Calculations on barium zinc tungstate (No. 166) with DFT-PBEsol yield a calculated bandgap energy of 3.10 eV.

With DFT-r2SCAN, we obtain for LiCu3O4 (No. 2) a calculated bandgap energy of 0.00 eV.

Calculations on Cs2HfCl6 (Fm-3m) (start: r²SCAN) with GW (G0W0@r2SCAN) yield a calculated bandgap energy of 7.16 eV. Measurements on it find an optical gap of 5.6 eV (powder, photoluminescence excitation maximum of the intrinsic 375 nm emission).

Calculations on InSnGeTe (R-3m) with r2SCAN+rVV10 yield a calculated bandgap energy of 0.05 eV.

Calculations on Li4Ni3GaGe2 (No. 160) with DFT-r2SCAN yield a calculated bandgap energy of 0.00 eV.

With DFT-HSE06, we obtain for NaP (P21/c) a calculated bandgap energy of 1.57 eV.

With r2SCANh, we obtain for SnSiO3(SeO4) (P1) a calculated bandgap energy of 4.01 eV.

Calculations on InAsS4 (No. 82) with DFT-HSE06 yield a calculated bandgap energy of 3.04 eV.

With DFT-PBE, we obtain for V4O7 (R3m) a calculated bandgap energy of 0.00 eV. In experiments on V4O7 (P-1), the band gap is 0.15 eV.

Calculations on LaAg3Fe4O12 (No. 204) with DFT-r2SCAN yield a calculated bandgap energy of 0.62 eV.

Calculations on LiF3 (P6222) (no spin) with DFT-PBE yield a calculated bandgap energy of 2.04 eV.

With r2SCAN+rVV10, we obtain for Ni2SeBr2 (P-3m1) a calculated bandgap energy of 1.21 eV.

With DFT-r2SCAN, we obtain for CsCrO2 (No. 62) a calculated bandgap energy of 0.00 eV.

With HSEsol, we obtain for Li5Te2I (R3m) a calculated bandgap energy of 3.39 eV.

With DFT-HSE06, we obtain for stishovite-type beryllium fluoride a calculated bandgap energy of 11.58 eV.

Calculations on NaAlSn2S6 (No. 122) with DFT-r2SCAN yield a calculated bandgap energy of 2.79 eV.

Calculations on PdICl (No. 7) with DFT-HSE06 yield a calculated bandgap energy of 1.59 eV.

With r2SCAN+rVV10, we obtain for ordered Cs0.2K0.8Br (No. 129) a calculated bandgap energy of 4.91 eV.

With r2SCAN+rVV10, we obtain for lithium tetrafluoroborate (No. 121) a calculated bandgap energy of 9.82 eV.

With DFT-r2SCAN, we obtain for Mn3Ru3Si2P (P-62m) a calculated bandgap energy of 0.00 eV.

With DFT-HSE06, we obtain for LiBeBO3 (No. 9) a calculated bandgap energy of 8.22 eV.

Calculations on La2SnTe3 (P-4m2) with HSE06 with spin-orbit coupling yield a calculated bandgap energy of 0.00 eV.

With r2SCAN+rVV10, we obtain for Rb5NaSe3 (No. 38) a calculated bandgap energy of 2.16 eV.

With DFT-HSE06, we obtain for NaCuO2 (Cmcm) a calculated bandgap energy of 2.48 eV.

Calculations on W2Co5Al3 (R-3m) with DFT-r2SCAN yield a calculated bandgap energy of 0.00 eV.

With DFT-HSE06, we obtain for ordered NaI0.5Cl1.5 (No. 194) a calculated bandgap energy of 2.38 eV.

With DFT-HSE06, we obtain for Sr4HfTi3O12 (Cmmm) a calculated bandgap energy of 3.43 eV.

Calculations on MgHfF6 (No. 225) with DD-r2SCANH with spin-orbit coupling yield a calculated bandgap energy of 13.83 eV.

Calculations on thortveitite-type magnesium pyroarsenate (No. 12) with DFT-HSE06 yield a calculated bandgap energy of 5.52 eV.

Calculations on SrGaN (P4/nmm) with DFT-r2SCAN yield a calculated bandgap energy of 0.00 eV.

With DFT-HSE06, we obtain for Cs2AgTeCl (No. 187) a calculated bandgap energy of 1.71 eV.

With DFT-r2SCAN, we obtain for YCoSi3 (No. 107) a calculated bandgap energy of 0.00 eV.